DFT results

Within r2SCAN+rVV10, Rb3SbSe3 (space group P213, #198) is found to have a volume per atom of 36.7 Å³/atom. In experiments on it, the volume is 37.37 Å³/atom (diffraction).

Within DFT (r2SCAN), LaCu (space group Pnma, #62) is found to have a volume per atom of 24.6 Å³/atom.

Within r2SCAN+rVV10, In2Ge2O7 (space group Fd-3m, #227) is found to have a volume per atom of 10.4 Å³/atom. Experimentally, In2Ge2O7 (C2/m) has a volume of 12.54 Å³/atom (diffraction).

V5Te8 (space group C2/m, #12) was studied in r2SCAN+rVV10, where its volume per atom equals 24.6 Å³/atom.

1T'-TaTe2 (space group C2/m) was studied in vdW-DF-cx, where its volume per atom equals 25.7 Å³/atom. Experiment gives it a volume of 26.32 Å³/atom (diffraction).

IrSiTe (space group Pbca, #61) was studied in DFT (r2SCAN), where its volume per atom equals 19.2 Å³/atom.

Within hybrid DFT (HSE06), Zn2GaAsN4 (space group I-4) is found to have a volume per atom of 11.4 Å³/atom.

Within r2SCAN+rVV10, Ag2CdSiTeSe3 (space group Cm, #8) is found to have a volume per atom of 26.5 Å³/atom.

Ba(SCN)2 (space group C2/c) was studied in HSEsol, where its volume per atom equals 21.2 Å³/atom. As measured, it has a volume of 21.29 Å³/atom (diffraction).

MgTi2Si2 (space group P4/mbm) was studied in DFT (r2SCAN), where its volume per atom equals 15.8 Å³/atom.

Within DFT (r2SCAN), YCoOs (space group Imma, #74) is found to have a volume per atom of 16.9 Å³/atom.

Within r2SCAN+rVV10, InSb2Se (space group P4/mmm) is found to have a volume per atom of 26.9 Å³/atom.